crystal	symmetry	theory	cell volume per atom [Å³/atom]	experiment
orthorhombic barium lutetium selenide BaLu2Se4	Pnma	r²SCAN+rVV10	27.4	volume = 27.54 Å³/atom (293 K, diffraction)